DFT results

PtS2 in P-3m1, -0.8% biaxial strain in the (0001) plane by PET-MAD-S 1.6+D3(BJ) (machine-learned potential) (remark: doubtful: it relaxed to a cell whose proportions differ from the given one's by over 8%; without LO-TO splitting) -> highest zone-center phonon frequency 357 cm-1; vs observed: PtS2 (P-3m1): highest zone-centre phonon = 343 cm⁻¹ (film, Raman)
TaSe₂, 2D slab, at the lattice parameters of TaS₂ by PET-OMAD-S (machine-learned potential) (remark: without LO-TO splitting) -> highest zone-center phonon frequency 284 cm-1